[PET-OMat-S (machine-learned potential)] Hf4TiV2N7 (R3m) (remark: not the ground state): GH = 140.3 GPa, modulus of elasticity (Hill average) = 352.0 GPa, elastic constant C11 = 404.9 GPa, elastic constant C12 = 146.6 GPa, elastic constant C13 = 157.8 GPa, elastic constant C33 = 418.1 GPa
[PBEsol] ZrSiO4 (C2/c) (remark: doubtful: it relaxed to a cell whose proportions differ from the given one's by over 8%): atomic volume = 9.8 Å³/atom [experimental value: ZrSiO4 (I41/amd): volume 10.94 Å³/atom (diffraction)]
[PBEsol] Sn2SiGe3 (Pmm2), P_Ge center (next to 2 Ge and 2 Si), 1 in 12 (remark: doubtful): substitution energy = 0.35 eV
[GLLB-SC] ordered Sc2Se1.5S1.5 (C2/m): harmonic average of the effective mass of holes over crystal directions = 0.565 m₀